Within HSE06, Y4Hf3Ti3O18 (Cm, no. 8) is found to have an electron effective mass m* of 1.12 m_0.
Rb2K2Cd2SnSi (Amm2, no. 38) was studied in SCAN0, where its calculated E_gap equals 1.1 eV.
ZrOsCoGa (F-43m, no. 216) was studied in PBEsol+DMFT, where its calculated E_gap equals 0.0 eV.
SnHfSe4 (P-42c, no. 112) was studied in vdW-DF2 (remark: doubtful: it includes the strain energy of another functional's geometry), where its heat of formation equals -0.6 eV per atom.
Within HSE06, InGa4PAs4 (R3m, no. 160) is found to have a heat of formation of -0.4 eV per atom.
Within r²SCAN+D3(BJ), Ga3AlTeSe3 (P3m1) (at 2 GPa) is found to have a reciprocal of the direction-averaged inverse hole effective mass of 0.287 m_0.
TaNb3As2N2 (Cm, no. 8) was studied in r2SCAN, where its heat of formation equals -0.8 eV per atom.
CuIr7 (Fm-3m, no. 225) (-3% equibiaxial strain in (001), other strain components zero) was studied in r2SCAN, where its average nearest-neighbor distance equals 2.623 Å, its smallest first-neighbour distance of copper equals 2.623 Å and its maximum first-shell bond length around copper equals 2.664 Å.
Ti2Ru (P-3m1, no. 164) was studied in HSE06, where its average volume per atom equals 15 A^3/atom.
Within HSE06, Mg4Ta2Ni3Pd3 (P4/mmm) is found to have a calculated E_gap of 0.0 eV.
SrP6 (Pm-3m, no. 221) was studied in PET-OMat-S (machine-learned potential), where its stiffness matrix element C11 equals 20.86 GPa, its stiffness matrix element C12 equals 25.90 GPa and its stiffness matrix element C44 equals -25.38 GPa.
Within r2SCAN, PtN2 (Pa-3) (-0.8% biaxial strain in the (001) plane) is found to have an elastic strain energy of 3.226 meV per atom and a mean in-plane stress σ_∥ (positive = tensile) of -7.061 GPa.
Ba3PbO5 (P-43m, no. 215) was studied in MACE-MPA-0 (machine-learned potential), where its heat of formation equals -2.2 eV per atom.
α-Li3N (+2% equibiaxial strain in (0001), other strain components zero) was studied in r²SCAN+D4, where its total (electronic + ionic) dielectric constant equals 10. Experiment gives unstrained Li3N (P6/mmm) a static permittivity of 10.5 (in the basal plane, infrared reflectivity).
CoRuCu10 (Pm, no. 6) was studied in PET-OMat-S (machine-learned potential), where its average volume per atom equals 12 A^3/atom.
Within r²SCAN0, AgGaS2 (P-4m2, no. 115) (at the lattice parameters of AgGaSe2) is found to have a calculated minimum direct energy gap of 2.386 eV. As measured, unstrained AgGaS2 (I-42d) has a band gap of 2.75 eV (298 K).
C6H14N4O4Te2 (P-1, no. 2) was studied in rev-vdW-DF2, where its calculated minimum direct energy gap equals 1.612 eV.
Within PBEsol, Rb3TcH6 (Fm-3m) is found to have a longitudinal sound velocity v_l (polycrystalline) of 3.460 km s⁻¹, a transverse wave speed c_T in a polycrystalline solid of 1.995 km s⁻¹ and a θ_D^el of 256.2 K.
Within r2SCAN, Pb3SnSeTe2S (Pmm2, no. 25) (+0.8% equibiaxial strain in (001)) is found to have an average volume per atom of 31 A^3/atom.
Within r2SCAN, Ti (Fm-3m, no. 225) is found to have an average volume per atom of 17 A^3/atom. Measurements on Ti (P63/mmc) find a volume of 17.66 Å³/atom (diffraction).
Mn3S2Se (P6_3mc, no. 186) was studied in PBEsol, where its electronic density of states near the Fermi level (within about 0.4 eV) equals 0.521 states/eV per atom, its spin polarization P close to the Fermi level equals -60.09 % and its largest on-site spin moment equals 4.132 Bohr magnetons.
Within SevenNet-l3i5+D3(BJ) (machine-learned potential), C24H15F6O8PSe8 (P-1, no. 2) is found to have a lowest zone-center optical phonon frequency (negative if imaginary) of -812.0 cm-1.
PtRhNiAl3 (P4mm, no. 99) (ε_[110] = -2.4%, uniaxial) was studied in r²SCAN+rVV10, where its average volume per atom equals 13 A^3/atom.
Within OFR2, Ti2VPtN (P4/mmm, no. 123) (-1.5% equibiaxial strain in (110), other strain components zero) is found to have an electronic density of states near the Fermi level (within about 0.2 eV) of 0.583 states/eV per atom, an elastic strain energy of 11.05 meV per atom and a mean in-plane stress σ_∥ (positive = tensile) of -9.197 GPa.